First-principles data

Sr2FeNbO6 (I4/m); r2SCAN meta-GGA (remark: not the ground state); V/N: 12.5 Å³ per atom
InScO3 (R3m); DFT (PBEsol); effective mass of electrons: 0.29 mₑ
FeCo15Ni4 (P4/mmm), pressure: 5 GPa; DFT (PBEsol); V/N: 10.2 Å³ per atom
MgHgCdS3 (P3m1); DFT-LDA; calculated minimum vertical band gap: 0.844 eV
ordered In0.6Ga0.2Al0.2Sb (Imm2); PET-MAD-S 1.6 (machine-learned potential); formation energy from the elements: -0.23 eV atom⁻¹
barium manganese arsenide (BaMn2As2) (I4/mmm); LDA (VWN); DOS near EF (about ±0.2 eV): 0.354 states/eV per atom; maximum site-projected spin moment: 3.006 Bohr magnetons [experimental value: ordered moment = 3.88 μB (tetragonal ThCr2Si2-type, for Mn, 10 K, neutron powder diffraction)]
TeAsI (C2/m); RPA@r2SCAN; energy difference ΔE with respect to the P3m1 phase: -19.67 meV per atom
W2CrRuN4 (P3m1); RPA@r2SCAN; formation energy from the elements: -0.09 eV atom⁻¹
C5H8F4N2O (C2/c), pressure: 1 GPa; PET-OMat-S+D3(BJ) (machine-learned potential); lowest optical-branch frequency at the BZ center (negative for an imaginary mode): 41.90 cm⁻¹
PtGe6S2Se5 (C2/m), pressure: 1 GPa; DFT (PBEsol); V/N: 20.2 Å³ per atom
HfWN2 (P-6), +0.8% biaxial strain in the (10-10) plane; HSE06 hybrid DFT; calculated bandgap: 0.00 eV
Nb2Fe3Ni (R-3m), collinear up-up-down state; r2SCAN meta-GGA (remark: doubtful); ΔE vs. the FM-start solution: 158.7 meV per Fe atom
Rb3OsS4 (I4/mmm); HSE06 hybrid DFT; magnetization M: 0.12 μB/atom
double perovskite Ba2GdSbO6; HSE06 hybrid DFT; magnetization M: 0.70 μB/atom
RhCo3 (P-6m2), +1% uniaxial deformation along [0001]; DFT (PBEsol); V/N: 11.5 Å³ per atom
C10H6As4S4 (Fmmm); r2SCAN+D3(BJ); formation energy from the elements: 0.22 eV atom⁻¹